{"compound": "wurtzite-derived Mg2SbN3", "space_group": "Cmc21", "method": "r²SCAN", "calculated smallest direct gap [eV]": 1.981}
{"compound": "Cd2SnSiAs4", "space_group": "I-4", "method": "r²SCAN", "lowest ω_opt(Γ) (< 0 if imaginary) [cm⁻¹]": 47.16, "mean κ_lat (T = 300 K) [W/mK]": 6.713, "κL perpendicular to c at 300 K [W/mK]": 6.959, "lattice contribution to the c-axis thermal conductivity at 300 K [W/mK]": 6.220, "κl,avg (300 K, no isotope scattering) [W/mK]": 6.817}
{"compound": "FrCs2I3Br6", "space_group": "C2/m", "system": "on the lattice of FrCs2I3Cl6", "method": "PBEsol", "lowest ω_opt(Γ) (< 0 if imaginary) [cm⁻¹]": 27.98, "average high-frequency dielectric constant": 4.473, "long-wavelength index of refraction (isotropic average)": 2.115}
{"compound": "B1 PbS", "system": "-0.5% uniaxial strain along [110]", "lab value": "unstrained PbS (Fm-3m): highest zone-centre phonon = 65.04 cm⁻¹ (300 K, zone-centre TO phonon)", "method": "r²SCAN", "remark": "without LO-TO splitting", "highest optical phonon frequency at Γ [cm⁻¹]": 49}
{"compound": "ZrFe3Co2", "space_group": "Imm2", "method": "r2SCAN+rVV10", "remark": "doubtful: the cell and its end members may not have kept one structure", "mixing energy relative to ZrCo5 and ZrFe5 in the F-43m structure [meV atom⁻¹]": -41.65}
{"compound": "LaRhSi", "space_group": "P4/nmm", "method": "r²SCAN", "remark": "doubtful: it relaxed to a cell whose proportions differ from the given one's by over 8%", "formation enthalpy [eV/atom]": -1.01}
{"compound": "Ruddlesden-Popper Ba2SnO4", "space_group": "I4/mmm", "system": "+3% uniaxial strain along [100]", "method": "HSE06", "calculated smallest direct gap [eV]": 4.600}
{"compound": "Xe", "space_group": "Pm-3n", "lab value": "Xe (Fm-3m): band gap = 9.3 eV (exciton series limit in absorption and reflection)", "method": "vdW-DF2", "calculated smallest direct gap [eV]": 5.419}
{"compound": "Cu4Si2S4TeSe", "space_group": "Cm", "method": "PBEsol+D3(BJ)", "calculated bandgap energy [eV]": 0.50}
{"compound": "Ti5Rh3", "space_group": "Im-3m", "method": "PBEsol", "νH": 0.371, "aggregate compressional wave velocity VP [km/s]": 5.723, "S-wave velocity of the polycrystalline material [km/s]": 2.589, "Debye temperature (elastic) [K]": 355.6}
{"compound": "LiZrNO", "space_group": "Pmmn", "method": "LDA", "conduction-band effective mass [m0]": 0.68}
{"compound": "Sn3Si5GeC3", "space_group": "Cm", "system": "-1.5% biaxial strain in the (001) plane", "method": "vdW-DF2", "elastic strain energy [meV atom⁻¹]": 5.848, "average in-plane stress (tensile positive) [GPa]": -3.166}